## CaN₂Ta(101̄0) surface (space group R3̄m), 4.5 Å slab
rev-vdW-DF2 results
DOS within ~0.2 eV of E_F: 0.394 states/eV per atom

## Rb2TeO2F4 (space group C2/m), (110) surface, 10.4 Å film
PBEsol results
E_surf: 0.16 J/m2

## CuGe₂P₃(010) surface (space group Cc), 5.7 Å slab
GAM results
remark: doubtful: it includes the strain energy of another functional's geometry
E_surf: 0.70 J/m2

## BaAg2GeS4 (space group I222), neutral S vacancy, 32-atom cell
HSE06 results
calculated maximum gap around the Fermi energy: 2.016 eV
calculated energy gap between occupied and unoccupied states: 2.016 eV
experiment: undoped BaAg2GeS4 (tetragonal, I-42m): band gap = 2.12 eV

## CsAcS2 (space group R-3m), (11-20) surface, 8.9 Å film
HSE06 results
E_surf: 0.55 J/m2

## Br₃SbSr₃ (space group Pm3̄m), neutral antimony-on-bromine antisite, 28-site supercell, all Δμ = 0 relative to the elemental phases
AM05 results
remark: doubtful: it includes the strain energy of another functional's geometry
E_f: 4.19 eV

## Al₂In(112̄0) surface (space group P3̄m1), 6.0 Å slab
LDA results
workfunction: 4.27 eV

## NaAlH4 (space group I41/a), (101) surface, 9.0 Å film
r²SCAN results
VBM depth below vacuum: 5.93 eV

## Ti2Ag (space group I4/mmm), As substituting for Ti, 1 in 18
r2SCAN+SOC results
substitutional energy: -1.06 eV

## FHK₂(101̄0) surface (space group R3̄m), 6.7 Å slab
r²SCAN results
E_surf: 0.48 J/m2

## SeTa₂ (space group P4/nmm), ruthenium at the tantalum position (13-fold site), 1 out of 16
r2SCAN+rVV10 results
DOS within ~0.4 eV of E_F: 0.522 states/eV per atom

## Al₄GaN₈Sc₃ (space group Cm), titanium at the scandium position (site 1 of 3), 1 out of 6
r2SCAN+D3(BJ)-ATM results
substitutional energy: 1.35 eV

## Al₅Co₂Ni₂Ru (space group Cm), zinc at the cobalt position (14-fold site), 1 out of 6
PBEsol results
unit-cell parameter a: 7.078 Å
cell parameter along the b axis: 4.080 Å
lattice constant c: 8.680 Å
⟨d_NN⟩ (dopant site, 14-fold coordination): 2.713 Å
per-atom volume change ΔV/V_0: 1.495 %

## Cu₈Sn(001) surface (space group I4/mmm), 5.6 Å slab
r2SCAN+D3(BJ) results
E_surf: 1.91 J/m2

## BaO₃Ta (space group Pm3̄m)
MACE-MPA-0 (machine-learned potential) results
incompressibility: 162 GPa

## Br₆CdCsSc (space group P312)
r²SCAN results
remark: doubtful
hole eff. mass (directional harmonic avg.): 3.809 mₑ

## BiCaNa₃Sb₂Sr₂(010) surface (space group Amm2), 13.9 Å slab
HISS results
calculated band gap: 0.93 eV

## AgCNS (space group P2₁/m)
SevenNet-l3i5+D3(BJ) (machine-learned potential) results
V/N: 18.3 A^3/atom
experiment: AgCNS (C2/c): volume = 18.00 Å³/atom (293 K, diffraction)

## AsCl₃Zn₃ (space group Pm), germanium at the arsenic position, 1 out of 4
PBEsol results
remark: doubtful
total spin moment m_s of the cell: 0.333 Bohr magnetons
maximum local spin moment: 0.055 Bohr magnetons

## AgCaCuSi₂(100) surface (space group I4̄m2), 6.2 Å slab
SCAN+rVV10 results
DOS within ~0.2 eV of E_F: 0.308 states/eV per atom

## TaRh (space group P21/m), Nb substituting for Ta, 1 in 16
r²SCAN results
DOS within ~0.4 eV of E_F: 0.668 states/eV per atom

## N₂W (space group P6₄22)
r2SCAN+D3(BJ) results
V/N: 20.6 A^3/atom
experiment: N2W (R-3m): volume = 13.18 Å³/atom (diffraction)

## Te₁₂Ti₃Zr (space group Cm)
PET-OMat-S (machine-learned potential) results
remark: doubtful: it includes the strain energy of another functional's geometry
E_f: -0.54 eV per atom

## MoV₃(010) surface (space group Cmcm), 8.4 Å slab
HSE06 results
calculated band gap: 0.00 eV

## Al₂Au₂Sr, thin (100)-oriented layer, ≈9-Å-thick layer with the outermost Al substituted by In, indices in the ordered crystal's lattice basis
HISS+SOC results
calculated band gap: 0.00 eV

## Li2TlAsI6 (space group R-3)
HSE12s results
conduction-band effective mass: 0.53 mₑ

## Co3Ni (space group Pmmn), (100) surface, 11.9 Å film
optB88-vdW results
remark: doubtful: it includes the strain energy of another functional's geometry
E_surf: 2.62 J/m2

## Nb₂RuTe₄ (space group C2/m)
HISS results
DOS within ~0.2 eV of E_F: 0.246 states/eV per atom

## Fe₃SiY₂(101̄0) surface (space group P6₃/mmc), 13.2 Å slab
HISS results
remark: doubtful
workfunction: 2.80 eV

## AsMgPSn(010) surface (space group Cc), 4.2 Å slab
GW (G0W0 from PBEsol) results
calculated band gap: 2.78 eV

## TiSnSSe3 (space group P3m1), neutral Sn vacancy (next to 6 Se), 36-atom cell, from the pure elements
r2SCAN+rVV10 results
remark: doubtful: it includes the strain energy of another functional's geometry
E_f: 4.54 eV

## CdZn3S2Te2 (space group P-4m2), Se substituting for Te, 1 in 8
HSE06 results
calculated maximum gap around the Fermi energy: 1.724 eV
calculated energy gap between occupied and unoccupied states: 1.724 eV